Computed values

PBEsol predicts that the sodium cadmium bromide NaCdBr3 [R-3] (remark: doubtful) has a hole mass (harmonic mean over directions) of 1.448 m_e.
r2SCAN predicts that Hg3ZnS2Se2 [Cmm2] (remark: doubtful: two programs disagree under PBEsol) has an extinction coefficient at 589 nm of 0.588.
r2SCAN predicts that In5GaP5As [P3m1] has a hole mass (harmonic mean over directions) of 0.179 m_e.
HSE06 gives PdCu [R-3m] (remark: doubtful: it includes the strain energy of another functional's geometry) an energy relative to the CsCl type structure of 35.16 meV/atom.
r2SCAN predicts that the rhenium cobalt germanide ReCo2Ge [Fm-3m] has a formation energy of 0.2 eV per atom.
r2SCAN predicts that WCo3Al2 [P4/mmm] has a reflectance at 589 nm of 54.37 %, a refractive index at 589 nm of 3.498, a refractive index at 193 nm of 1.885 and an extinction coefficient at 193 nm of 2.369.
r2SCAN gives intermetallic Hf2Ni4ZnAl [P-3m1] a volume of 14 Å³ per atom.
PBEsol predicts that intermetallic Fe5Co2Ni [Cmm2] has a net magnetic moment of 2.0 μB per atom.
MACE-MPA-0 (machine-learned potential) gives the iron titanium silicide Fe4Ti3Si [Im-3m] a shear modulus (Hill average) of 119.4 GPa, a Young's modulus (Hill average) of 299.4 GPa, an elastic constant C11 of 382.0 GPa, an elastic constant C12 of 112.8 GPa, an elastic constant C44 of 110.3 GPa and a Poisson's ratio (Hill average) of 0.254.
PET-OMAD-S (machine-learned potential) predicts that the hafnium tungsten nitride HfW2N [P4/nmm] has a formation energy of -0.9 eV per atom.
PET-MAD-S 1.6 (machine-learned potential) predicts that intermetallic TaNbPd6 [P21/m] has a volume of 15 Å³ per atom.
r²SCAN0 predicts that the rubidium potassium silver arsenide RbK4AgAs2 [R-3m] has a calculated smallest direct gap of 2.372 eV.
r2SCAN gives the lithium rhenium bromide Li2ReBr6 [P-31m] (remark: not the ground state) a net magnetic moment of 0.3 μB per atom.
vdW-DF3-opt2 predicts that the lanthanum copper silicide LaCu2Si [Cmcm] has a volume of 18 Å³ per atom.
LDA gives titanium orthosilicate (TiSiO4) [F-43m] a mean electron effective mass of 3.44 electron masses.
PBEsol gives NbMoCr2N2 [P4mm] (-1.5% biaxial strain in the (001) plane) a volume of 10 Å³ per atom.
rSCAN predicts that the lead zirconium titanium oxide Pb3ZrTi2O9 [P4/mmm] (at 1.5 GPa) has a calculated smallest direct gap of 1.953 eV.
In experiments on ZrMo2 (Fd-3m), the bulk modulus is 200.4 GPa (C15 Laves, polycrystal, sample with 5% Mo, corrected for porosity, ultrasonic pulse-echo). PBEsol gives C15 ZrMo2 [Fd-3m] a bulk modulus of 203 GPa.
LDA gives intermetallic HfIrSn [Pnma] (remark: doubtful: it includes the strain energy of another functional's geometry) an energy relative to the P-62m structure of 170.1 meV/atom.
r²SCAN+D3(BJ) gives C20H19NO4 [P-1] (remark: doubtful) a hole mass (harmonic mean over directions) of 4.611 m_e.
HSE06 predicts that intermetallic AuHg4 [I4/mmm] has a formation energy of 0.1 eV per atom.
In experiments on W (Im-3m), the volume is 15.85 Å³/atom (298 K, diffraction). PBEsol predicts that tungsten (W) [Fd-3m] has a volume of 16 Å³ per atom.
r2SCAN gives CaMg2Hf9O3 [P-3m1] a density of 10.64 g/cm³, a mean distance to the nearest neighbour of 2.427 Å, a lattice constant a of 6.346 Å, a lattice constant c of 7.796 Å and a mean distance from the O site to its 6 nearest neighbours of 2.246 Å.
r²SCAN-L predicts that LaYLiAl [P4mm] has a density of states within about 0.2 eV of the Fermi level of 0.669 states/eV per atom and a mean Fermi velocity of 2.647 10⁵ m/s.
As measured, C27H22N2O (P-1) has a = 7.498, b = 10.505, c = 12.782 Å (single crystal, 110 K, single-crystal X-ray diffraction, on the paper's own axes). rVV10 gives C27H22N2O [P-1] (at 1 GPa) a lattice constant a of 7.106 Å, a lattice constant b of 10.23 Å, a lattice constant c of 12.57 Å, a density of 1.489 g/cm³, a mean distance to the nearest neighbour of 1.150 Å and a shortest distance from C to its first shell of neighbours of 1.082 Å.
rMS-RPBEl gives the platinum gold antimonide PtAuSb2 [P-3m1] a density of states within about 0.2 eV of the Fermi level of 0.434 states/eV per atom and a mean Fermi velocity of 6.756 10⁵ m/s.
WC gives intermetallic YAg2Ga2 [I4/mmm] (at 10 GPa) a density of states within about 0.2 eV of the Fermi level of 0.514 states/eV per atom.
r2SCAN predicts that krypton (Kr) [Fm-3m] (at 2 GPa) (remark: doubtful) has a hole mass (harmonic mean over directions) of 1.475 m_e.
SevenNet-0 (machine-learned potential) predicts that strontium iron niobate (Sr2FeNbO6) [C2/m] (-1.2% [010] uniaxial strain) (remark: not the ground state) has an energy relative to the unstrained cell of 1.122 meV/atom and a uniaxial stress, positive in tension of -2.317 GPa.
MACE-MPA-0 (machine-learned potential) predicts that intermetallic IrCo2Pd2 [P4/n] has a shear modulus (Hill average) of 87.93 GPa, a Young's modulus (Hill average) of 230.2 GPa, an elastic constant C11 of 305.4 GPa, an elastic constant C12 of 136.5 GPa, an elastic constant C13 of 164.7 GPa and an elastic constant C33 of 264.6 GPa.
PBEsol+DMFT gives the cobalt nickel indium antimonide CoNi2InSb [P-6m2] (-1.5% [1-100] uniaxial strain) a largest lasting moment of a d shell in the paramagnet of 0.225 μB, a largest instantaneous moment of a d shell of 1.346 μB and a mass enhancement of the quasiparticles of 1.475.
PET-MAD-S 1.6 (machine-learned potential) predicts that NbAl4 [I4/m] (remark: doubtful: the cell is unstable against strain in DFT) has a bulk modulus of 101 GPa.